Simulation summary

MgSb4Te7 [P-3m1, #164] by r²SCAN -> shear modulus 15 GPa, Young's modulus 37 GPa
stannite-type Cu2HgSnSe4 by HSE06 -> volume 24.9 Å³ per atom [expt.: volume 24.25 Å³/atom (diffraction)]
PdSc7Hf16N16 [Fmmm, #69] by PBEsol -> bulk modulus 177 GPa
Sc5Zr3N8 [R-3m, #166], (01-12) surface by r2SCAN+rVV10 -> surface energy 1.76 J/m²